compound  symmetry  system  method  calculated E_gap [eV]  experiment
La2NiSnO6  P4/mmm  at 6 GPa  DFT-PBEsol  0.0  -
orthorhombic Al7InN2P6  Pmm2, #25  -2.4% uniaxial strain along [010]  r2SCAN-L  0.0  -
NiAs-type AlAs  P63/mmc  +2% uniaxial strain along [0001]  hybrid DFT (HSE06)  0.0  unstrained AlAs (F-43m): band gap = 2.16 eV
triclinic C10H16N2O2  P-1, #2  at 0.5 GPa  vdW-DF-cx  2.9  -
tetragonal RuTi2Si2  P4/mbm, #127  -  revTPSS  0.0  -
rhombohedral Ga3InSb2As2  R3m, #160  at 8 GPa  hybrid DFT (HSE06)  0.6  -
orthorhombic Sc4Te3Se  Cmmm, #65  Imma order with 42% unlike pairs  MS-B86bl  0.0  -
tetragonal NiRu2Nb  P4/mmm, #123  -  DFT (LDA)  0.0  -
cubic CoV  Pm-3m, #221  +1.5% uniaxial strain along [111]  DFT (LDA)  0.0  -
tetragonal Ga6Ni2Co3Rh  I4/mmm, #139  on the lattice of RhCo3Ni2Al6  DFT (r2SCAN)  0.0  -
monoclinic BiInHg2Sr  C2/m, #12  +1% biaxial strain in the (010) plane  DFT-PBEsol  0.0  -
monoclinic Co3FeSi2  C2/m, #12  at 10 GPa  PBEsol+SOC  0.0  -